First-principles data

The (11-20) surface of K4NaCl5 (R-3m) (8.8 Å film) was studied in WC, where its calculated smallest direct gap equals 4.763 eV. Within HSE06@PBE, Pb2AlNbO6 (Pm) is found to have a calculated widest gap near the Fermi level of 3.095 eV and a calculated gap between filled and empty levels of 3.095 eV. Within GGA-PBEsol, B substituting for C (site 2 of 6) in ZrSiC2 (P3m1) (1 in 24) is found to have a lattice constant a of 3.306 Å, a lattice constant c of 16.80 Å, a mean distance from the doped site to its 4 nearest neighbours of 2.052 Å and a change in volume per atom of 0.969 %. The (11$\bar{2}$0) surface of sudburyite (palladium antimonide) (P6$_{3}$/mmc, #194) (12.3 Å thin film) was studied in MACE-MPA-0 (machine-learned potential), where its surface energy equals 0.70 J/m2. orthorhombic AlGaInP$_{3}$ (Imm2, #44) was studied in PET-MAD-S 1.6 (machine-learned potential), where its shear modulus (Hill average) equals 41.43 GPa and its Young's modulus (Hill average) equals 104.8 GPa. Within GGA-PBE, a (110) film of LaAu2 (about 8 Å thick) is found to have a density of states within about 0.2 eV of the Fermi level of 0.765 states/eV per atom. Within GGA-PBE, a neutral vanadium monovacancy in a sheet of V$_{2}$ZrO$_{6}$H$_{2}$ (33-atom host supercell) is found to have a height between the outermost atoms of 6.516 Å, a mean outward shift of the defect site's first shell of neighbours of -0.680 Å and a largest shift of a host atom of 1.729 Å. orthorhombic ordered Ge$_{0.5}$Si$_{0.5}$O$_{2}$(010) surface (Cmmm, #65) (15.3 Å thin film) was studied in r2SCAN+D3(BJ), where its ionization energy equals 8.01 eV. Within vdW-DF-C09, a neutral oxygen monovacancy (4-fold site) in tetragonal Hf$_{2}$LaKO$_{6}$ (I$\bar{4}$2m, #121) (40 atoms per supercell, pure elements as reference) (remark: doubtful: it includes the strain energy of another functional's geometry) is found to have a formation energy of 7.06 eV. Within GGA-PBE, rhombohedral WTiCP(11$\bar{2}$0) surface (R3m, #160) (7.8 Å thin film) is found to have a density of states within about 0.2 eV of the Fermi level of 0.575 states/eV per atom. Within PET-OMat-S+D3(BJ) (machine-learned potential), a neutral tin-on-germanium antisite (site 4 of 5) in trigonal ordered Sn$_{0.375}$Ge$_{0.625}$ (P3m1, #156) (Sn-rich case, periodic cell with 32 atoms) is found to have a formation energy of -0.05 eV. Within GGA-PBE, tetragonal Al$_{2}$NiCo(110) surface (P4/mmm, #123) (4.1 Å thin film) is found to have a density of states within about 0.2 eV of the Fermi level of 0.789 states/eV per atom and a largest spin moment on one atom of 0.000 μB. Within DFT-LDA, monoclinic barium disulfide (C2/c, #15) is found to have a volume of 27.3 Å³/atom. In experiments on BaS2 (C2/c), the volume is 29.04 Å³/atom (diffraction). monoclinic NbHf$_{5}$C$_{6}$ (C2/m, #12) was studied in PW91, where its calculated band gap equals 0.00 eV. B31 nickel monosilicide(100) surface (10.2 Å thin film) was studied in PBE+D2, where its work function equals 4.82 eV. In experiments on NiSi (Pnma), the work function is 4.7 eV. Within GGA-PBEsol, GdCo3Ni2 (Cmmm) (remark: not the ground state) is found to have a density of 9.451 g/cm³, a mean distance to the nearest neighbour of 2.441 Å, a lattice constant a of 4.901 Å, a lattice constant b of 8.318 Å, a lattice constant c of 3.891 Å and a mean distance from Ni to its 6 nearest neighbours of 2.421 Å.